Computed values

formula; space group; case; functional; remark; result; measured
Ce3Al; P6_3/mmc, no. 194; -; r²SCAN+rVV10; -; spin moment at the Ce site 0.73 μ_B; -
Na2In2GeSe6; Cc, no. 9; -; r²SCAN; -; atomisation energy per atom 3.21 eV/atom; -
tetragonal BiOBr; P4/nmm, no. 129; -; GGA-PBEsol; -; atomic volume 21 Å3/atom; volume = 20.64 Å³/atom (diffraction)
CsYCdSe3; Cmcm, no. 63; at the r2SCAN+rVV10 geometry; an optimally tuned hybrid with spin-orbit coupling; -; calculated bandgap energy 3.8 eV; optical gap = 2.54 eV (for light along the 11.1 Å axis, at an unstated temperature, by optical absorption, on a single crystal)
Dy4GaSbS9; Aea2, no. 41; -; PBE+D3; -; "unit cell dimension a 13.391 Å; b 13.673 Å; unit-cell edge length c 13.883 Å"; a = 13.476, b = 13.81, c = 14.011 Å (293 K, diffraction, on the paper's own axes)
BaHgS2; Pmc2_1, no. 26; -; r²SCANh; -; heat of formation -1.4 eV/atom; -
FeSi-type PtAl; -; -; PET-OMATPES (a learned potential that was trained on r²SCAN), at its own relaxed structure and not DFT's; -; heat of formation -1.1 eV/atom; formation enthalpy = -47.95 kcal/mol (298 K)
ErAu2; I4/mmm, no. 139; -; revPBE; -; "unit cell dimension a 3.746 Å; unit-cell edge length c 9.070 Å"; a = 3.665, c = 8.932 Å (CaC2 type)
ferroelectric LiNbO3; R3c, no. 161; -; AM05; -; "unit cell dimension a 5.152 Å; unit-cell edge length c 13.869 Å"; a = 5.148 Å (trigonal, single crystal)
alpha-Sr3(PO4)2; -; -; revPBE+D3; -; bulk modulus K 88 GPa; bulk modulus = 89.5 GPa (powder, room-temperature synchrotron XRD in multianvil press to 20 GPa)
alpha-PbAlO(BO3); -; -; r²SCAN; -; atomisation energy per atom 5.96 eV/atom; -
Heusler Co2TiSn; Fm-3m, no. 225; -; HSE; -; unit cell dimension a 6.091 Å; a = 6.07 Å (L2_1 full Heusler)
stage-1 RbC8; -; -; r²SCANh; -; heat of formation -0.1 eV/atom; formation enthalpy = -47.8 kJ/mol
TbPO4; I41/amd; -; vdW-DF2; -; "elastic stiffness constant C33 333 GPa; elastic stiffness constant C44 67.5 GPa; elastic stiffness constant C66 16.8 GPa"; -
CsSc(SeO3)2; Pnma; on the r2SCAN structure; LC-ωPBE; -; calculated bandgap energy 11.4 eV; optical gap = 5.2 eV (298 K, UV-vis diffuse reflectance)
Mg2Pb; Fm-3m; -; HSEsol; -; atomic volume 26 Å3/atom; volume = 26.38 Å³/atom (293 K, diffraction)
tetragonal Cr5Si3; -; -; revTPSS; -; atomic volume 11 Å3/atom; volume = 12.18 Å³/atom (diffraction)
ilmenite NiTiO3; R-3, no. 148; -; HSE06+D3; D3 may have made this false; calculated bandgap energy 4.4 eV; -
NaI; Fm-3m; -; r²SCAN; without LO-TO splitting; highest phonon wavenumber at q = 0 (without LO–TO splitting) 116 cm⁻¹; NaI (Fm-3m): highest zone-centre phonon = 115 cm⁻¹ (film, far-infrared transmission)
PrLuSe3; Cmcm; -; optB88-vdW; -; atomic volume 26 Å3/atom; volume = 25.67 Å³/atom (193 K, diffraction)
monoclinic perovskite BiMnO3; C2/c, no. 15; -; rVV10; -; "unit cell dimension a 9.663 Å; b 5.590 Å; unit-cell edge length c 9.797 Å; beta 108.78 °"; a = 9.552, b = 5.627, c = 9.878 Å (single crystal, 300 K, single-crystal X-ray diffraction, on the paper's own axes)
TlInP2Se6; P-1, no. 2; -; GGA-PBEsol; -; heat of formation -0.3 eV/atom; -
NiAs-type PtPb; -; -; PBE+D3; -; heat of formation -0.2 eV/atom; formation enthalpy = -69.39 kJ/mol, or -0.3596 eV/atom (high-temperature direct synthesis calorimetry)
spinel MnCr2S4; Fd-3m; -; r²SCAN; -; atomic volume 18 Å3/atom; volume = 18.45 Å³/atom (diffraction)
gillespite I (BaFeSi4O10); -; -; PBE0; -; calculated bandgap energy 5.2 eV; -
AuCl3; P2_1/c, no. 14; -; revTPSS; it relaxed far from the starting structure; atomic volume 39 Å3/atom; volume = 26.81 Å³/atom (diffraction)
fluorite-type CoSi2; -; -; vdW-DF3-opt2; -; atomic volume 13 Å3/atom; volume = 12.87 Å³/atom (diffraction)
antifluorite Mg2Sn; -; -; HSE; -; optical dielectric constant 15.7; electronic permittivity = 15.5
monteponite (CdO); -; -; HSE06+D3; -; calculated bandgap energy 1.0 eV; band gap = 0.84 eV (100 K, thermoreflectance)
inverse spinel CuFe2O4; Imma, no. 74; -; B3LYP; of the electrons alone, at long wavelengths; "index of refraction 2.47; linear birefringence 0.223"; -
wurtzite InN; -; -; r²SCAN+rVV10; without LO-TO splitting; highest phonon wavenumber at q = 0 (without LO–TO splitting) 579 cm⁻¹; InN (F-43m): highest zone-centre phonon = 457 cm⁻¹ (film, Raman scattering)
rock-salt ZrN; Fm-3m; -; optB86b-vdW; -; unit cell dimension a 4.576 Å; a = 4.61 Å (rock salt)